First-principles data

titanium tungsten oxide TiWO$_{5}$ (No. 25), uniaxial [010] strain of +1.6%, laterally clamped by r²SCAN -> nearest-neighbor distance averaged over all atoms 1.821 angstrom, shortest Ti–neighbor distance in the first coordination shell 1.743 angstrom, longest Ti bond length in the first coordination shell 1.816 angstrom
hafnium tantalum silicide HfTa$_{2}$Si$_{6}$ (No. 21) by LAK -> electronic density of states near the Fermi level (within about 0.2 eV) 0.190 states/eV per atom
In$_{4}$Si$_{3}$O$_{12}$ (No. 220) by GGA-PBEsol -> ρ 5.235 g/cm^3, nearest-neighbor distance averaged over all atoms 1.758 angstrom, unit-cell parameter a 9.772 angstrom, In-site bond length averaged over the 3 nearest neighbours 2.153 angstrom
platinum selenide PtSe$_{2}$, two-dimensional structure, biaxially strained in plane by +4.8% by r²SCAN -> CBM depth below vacuum 4.65 eV
Si$_{2}$CGe (No. 156), +3% (0001) biaxial strain, out-of-plane dimension fixed by PET-OMAD-S (machine-learned potential) -> strain energy E$_{s}$ 16.73 meV/atom, ⟨σ$_{∥}$⟩ (tension positive) 5.694 GPa
lanthanum aluminum telluride LaAlTe$_{3}$ (No. 156) by B3PW91 -> theoretical VBM–CBM gap 1.42 eV
vanadium cobalt nickel silicide VCo$_{2}$NiSi$_{2}$ (No. 26) by SevenNet-0 (machine-learned potential) -> shear modulus (VRH average) 51.91 GPa, modulus of elasticity (Hill average) 142.7 GPa, ν$_{H}$ 0.374, polycrystalline P-wave velocity 6.192 km s⁻¹, shear sound speed (polycrystalline) 2.776 km s⁻¹, θ$_{D}$^el 411.2 K
BN (No. 187) by LDA (VWN) (remark: doubtful: it includes the strain energy of another functional's geometry) -> relative energy E$_{rel}$ (reference: P63/mmc structure) -2.12 meV/atom
TiGe (F-43m), at 4 GPa by GGA-PBEsol (remark: without LO-TO splitting) -> highest optical phonon frequency at Γ 273 1/cm
magnesium hafnium oxide Mg$_{3}$Hf$_{2}$O$_{7}$ (No. 36), +4.5% (001) biaxial strain, out-of-plane dimension fixed by vdW-DF-C09 -> theoretical direct band gap 3.575 eV
lanthanum manganese gold silicide La$_{2}$Mn$_{3}$AuSi$_{4}$ (No. 115) by LDA -> V/N 16.7 A^3/atom
VSbO$_{2}$Se$_{2}$ (No. 65) by GGA-PBEsol (remark: doubtful: the average over energy may be far from the value at the Fermi level itself, and can even change the other way) -> electronic density of states near the Fermi level (within about 0.4 eV) 0.560 states/eV per atom
MgCu2-type ZrZn$_{2}$, at a pressure of 7.5 GPa by GGA-PBEsol -> electronic density of states near the Fermi level (within about 0.2 eV) 1.218 states/eV per atom, m.p. 1688 K; vs experiment: ZrZn2 (Fd-3m) at ambient pressure: melting point = 1453 K (quoted from phase-diagram compilations)
SnZr$_{2}$CGe$_{2}$ (No. 119), -3% (001) biaxial strain by r²SCAN -> electronic density of states near the Fermi level (within about 0.2 eV) 0.405 states/eV per atom, ⟨σ$_{∥}$⟩ (tension positive) -2.178 GPa
cubic Li$_{3}$Bi (No. 225) by GGA-PBE -> V/N 18.9 A^3/atom
altaite (PbTe), +2% uniaxial strain parallel to [001] by GGA-PBE (remark: without LO-TO splitting) -> highest optical phonon frequency at Γ 26 1/cm; vs experiment: unstrained PbTe (rock salt, Fm-3m): highest zone-centre phonon = 18 cm⁻¹ (5 K, optical spectroscopy)
Sc3Si2Cl (P-3m1) by rSCAN -> electronic density of states near the Fermi level (within about 0.2 eV) 0.308 states/eV per atom
BGaAlSb$_{3}$ (No. 156) by GGA-PBEsol -> enthalpy of formation 0.21 eV per atom
calcium zirconium carbide CaZrC$_{4}$ (No. 2), P$\bar{1}$ atomic arrangement with 50% mixed pairs by LDA (remark: doubtful: it includes the strain energy of another functional's geometry) -> enthalpy of formation 0.02 eV per atom
In$_{2}$Ga$_{2}$Se$_{3}$Te (No. 8), +3% (100) biaxial strain, out-of-plane dimension fixed by HSE06@PBE (remark: doubtful: the step to a band edge, which was taken from another method's bands, may not hold here) -> theoretical VBM–CBM gap 0.00 eV
SiGe (No. 51) by GGA-PBE -> longest Ge bond length in the first coordination shell 2.465 angstrom
Nb$_{4}$AsP$_{3}$ (No. 1) by PET-MAD-S 1.6 (machine-learned potential) -> enthalpy of formation -1.02 eV per atom
CdSiN$_{2}$ (No. 187), with the lattice vectors of ZnSiN$_{2}$ by LDA -> DOS at the Fermi level 0.348 states/eV per atom
MgZnO2 (Pmn21), -0.8% uniaxial strain along [001] by GGA-PBE -> strain energy E$_{s}$ 0.284 meV/atom, applied uniaxial stress (σ > 0 for tension) -0.925 GPa
ZrSSe (No. 156) by HSE -> theoretical direct band gap 2.003 eV
KCo$_{2}$Zn$_{9}$ intermetallic (No. 191), at a pressure of 6 GPa by AM05 -> V/N 13.7 A^3/atom
InGa$_{2}$BN$_{4}$ (No. 8), at a pressure of 20 GPa by LAK -> harmonic mean of the directional hole effective masses 0.616 mₑ
NaO$_{3}$F (No. 198) by r²SCAN -> average electron effective mass 4.59 mₑ
yttrium scandium indium nitride Y$_{4}$Sc$_{3}$InN$_{8}$ (No. 10), uniaxial [001] strain of +2%, laterally clamped by GGA-PBEsol -> theoretical direct band gap 0.323 eV
As$_{2}$Se$_{3}$, two-dimensional structure by GGA-PBE -> CBM depth below vacuum 3.77 eV
Mg2ZnO3 (P-3m1), +2.4% biaxial strain in the (0001) plane by r2SCAN+D4 -> strain energy E$_{s}$ 12.74 meV/atom, ⟨σ$_{∥}$⟩ (tension positive) 8.761 GPa
hafnium zirconium chromium nitride HfZrCrN$_{3}$ (No. 156) by r²SCAN -> net spin moment 0.00 μ_B/atom